Calculated properties

We ran r²SCANh on kotoite-type trimagnesium diborate and found that its volume is 9.2 Å³/atom. Experiment gives it a volume of 9.29 Å³/atom (diffraction).